Q: What does r²SCAN give for tetragonal SnZrSr2O6 (P4/mmm) (at 8 GPa)?
A: The computed E_gap is 3.93 eV.

Task: estimate the LDA result for B2 RuAl (Pm-3m) (-3% uniaxial strain along [111], other dimensions held).
Answer: computed E_gap 0.00 eV
As measured, unstrained RuAl (Pm-3m) has a band gap of 0 eV (metallic, no gap).